Calculated properties

Task: estimate the QSGW with the vertex result for double perovskite Ba2ScSbO6.
Answer: vertex-corrected QSGW band gap 6.69 eV and E_g^dir (QSGW + vertex) 6.69 eV
Experimentally, it has a band gap of 4.2 eV (powder, diffuse reflectance).